DFT results

At the r2SCAN+U+rVV10 level, orthorhombic RbTiCl₄ (Cmc2₁, no. 36) shows a density of 2.85 g/cm³ and an energy above competing phases of 61 meV/atom.
At the DFT (r2SCAN) level, tetragonal ThUSb₂N₂ (P4/nmm, no. 129) shows a density of 9.13 g/cm³, an energy above competing phases of 23 meV/atom, a cohesive energy of 5.68 eV/atom and a states at Fermi level of 0.12 per eV per atom.
At the G0W0 from r2SCAN level, bulk Janus 3R-molybdenum sulfide selenide shows a least direct gap by G0W0 from r2SCAN of 1.97 eV and an excess of the least direct gap over the band gap by G0W0 from r2SCAN of 0.70 eV.
At the r2SCAN+D4 level, orthorhombic HfH₂(BH₄) (Pban, no. 50) shows a density of 5.95 g/cm³, an energy above competing phases of 105 meV/atom and a states at Fermi level of 0.15 per eV per atom.
At the r2SCAN+rVV10 level, tetragonal SrLaAsTe (P4/mmm, no. 123) shows a volume of 32.8 Å³ per atom.
According to the learned potential PET-MAD, at its own relaxed structure and not DFT's, monoclinic copper niobium sulfide (Cu₃NbS₄) (Pm, no. 6) has a volume in a learned potential, at its own relaxed structure of 19.90 Å³ per atom, a formation energy in a learned potential, at its own relaxed structures of -0.573 eV per atom and an energy above rivals in a learned potential, at its own relaxed structures of 139 meV per atom. When Cu3NbS4 (P-43m) is measured, the volume is 20.80 Å³/atom (294 K, diffraction).
At the DFT (r2SCAN) level, orthorhombic YTh₂SiN₅ (Pna2₁, no. 33) shows a density of 8.82 g/cm³, an energy above competing phases of -21 meV/atom and a cohesive energy of 6.72 eV/atom.
At the DFT (r2SCAN) level, tetragonal ordered Pd₃Cd₀.₅Zn₀.₅ (P4/mmm, no. 123) shows a net magnetic moment of 0.00 μB per atom.
At the G0W0 from r2SCAN level, tetragonal ScTaPt₂Sn₂ (I-42d, no. 122) (start: r²SCAN) shows a least direct gap by G0W0 from r2SCAN of 1.47 eV and an excess of the least direct gap over the band gap by G0W0 from r2SCAN of 0.00 eV.
According to r2SCAN+rVV10, the (001) surface plane of monoclinic Pb₂HgO₂Cl₂ (C2/m, no. 12) has an ionization potential of 6.19 eV.
According to DFT (r2SCAN), trigonal CaGe(BO₃)₂ (P-31c, no. 163) has a volume of 10.1 Å³ per atom.
At the optB86b-vdW level, 1T-germanium disulfide shows a calculated band gap of 0.57 eV. In experiments on GeS2 (amorphous), the optical gap is 3.07 eV (298 K, Tauc gap).
At the DFT (r2SCAN) level, trigonal CaLaAu₂Ge₂ (P-3m1, no. 164) shows a bulk modulus of 72 GPa.
According to DD-r2SCANH with spin-orbit coupling, Rb3ZnP2H (Cm) has a calculated band gap of 2.46 eV.
At the r2SCAN+rVV10 level, hexagonal Zr₂FeP₂ (P6₃mc, no. 186) shows a largest atomic moment of 1.36 μB, a magnetisation of 0.00 T, a size of the spin polarisation at Fermi level of 0.0 % and a lead of parallel spins over the best other order of -26 meV per magnetic atom.
At the DFT (r2SCAN) level, triclinic Ba₅PdZn₄ (P-1, no. 2) shows a density of 5.09 g/cm³, a cohesive energy of 2.28 eV/atom and a states at Fermi level of 0.801 per eV per atom.